DFT results

* Cd3Hg3Se5Te [P3m1], -0.5% biaxial strain in the (10-10) plane: N12 atomic volume 30 Å^3/atom
* Sn4SiGe3 [Pmm2]: PET-MAD-S 1.6 (machine-learned potential) atomic volume 28 Å^3/atom
* Na-Mg-La-Ag compound NaMgLaAg [F-43m, #216]: r²SCAN+rVV10 atomic volume 26 Å^3/atom
* ordered Sn0.5Ge0.2Si0.3 [Imm2, #44]: MACE-MPA-0 (machine-learned potential) atomic volume 28 Å^3/atom
* P2Se [P21/m], -1.5% biaxial strain in the (001) plane: r²SCAN+D3(BJ) atomic volume 21 Å^3/atom
* ZrGeO4 [Cmmm, #65], +0.75% (001) biaxial strain: DFT (r2SCAN) atomic volume 11 Å^3/atom; vs measured: unstrained ZrGeO4 (I41/a): volume = 10.41 Å³/atom (diffraction)
* yttrium vanadium boride YVB4 [P6/mmm, #191]: PET-OMat-S (machine-learned potential) atomic volume 10 Å^3/atom
* Ni2CuAl [I4/mmm], +0.5% biaxial strain in the (001) plane: hybrid DFT (HSE06) atomic volume 11 Å^3/atom
* lithium thallium phosphide Li2TlP [Fm-3m, #225]: r²SCANh atomic volume 18 Å^3/atom
* ordered Zn0.5Cd0.5S0.25Te0.75 [C2, #5]: rMS-RPBEl atomic volume 30 Å^3/atom
* rubidium niobium selenide RbNbSe3 [Cmc21, #36], -1% (001) biaxial strain: hybrid DFT (HSE06) atomic volume 30 Å^3/atom
* open-framework Si (Si24) [Cmcm]: SCAN+rVV10 atomic volume 21 Å^3/atom; vs measured: Si (Fd-3m): volume = 20.02 Å³/atom (diffraction)
* SrTiO3 [R-3]: vdW-DF-cx atomic volume 13 Å^3/atom; vs measured: SrTiO3 (Pm-3m): volume = 11.91 Å³/atom (diffraction)
* barium zirconium tin oxide Ba2ZrSnO6 [Fm-3m, #225], at a pressure of 2 GPa: DFT-PBEsol atomic volume 14 Å^3/atom
* V-W compound VW3 [Immm, #71]: SOGGA atomic volume 15 Å^3/atom
* rubidium silver gold telluride Rb2AgAuTe2 [P-6m2, #187]: r²SCAN+D3(BJ) atomic volume 33 Å^3/atom
* vanadium ruthenium silicide V5RuSi2 [P-4m2, #115]: HSEsol atomic volume 12 Å^3/atom
* InAu2AsS4 [P1], at 4 GPa: PET-OMat-S (machine-learned potential) atomic volume 22 Å^3/atom
* Ni-Cu-Ga compound Ni2CuGa [P4/mmm, #123]: r²SCAN+rVV10 atomic volume 11 Å^3/atom
* LuLiSTe [P3m1, #156]: DFT-PBEsol atomic volume 25 Å^3/atom
* W-Mo-Rh-Cu compound WMoRhCu [Pmmm, #47]: GAM atomic volume 14 Å^3/atom
* Zr-Au-In compound ZrAuIn2 [P4/mmm, #123]: OFR2 atomic volume 20 Å^3/atom
* Be2PN3 [Cmc21, #36]: r²SCAN+D3(BJ)-ATM atomic volume 8 Å^3/atom
* Ta-W compound Ta5W [P4/mmm, #123]: DFT (LDA) atomic volume 17 Å^3/atom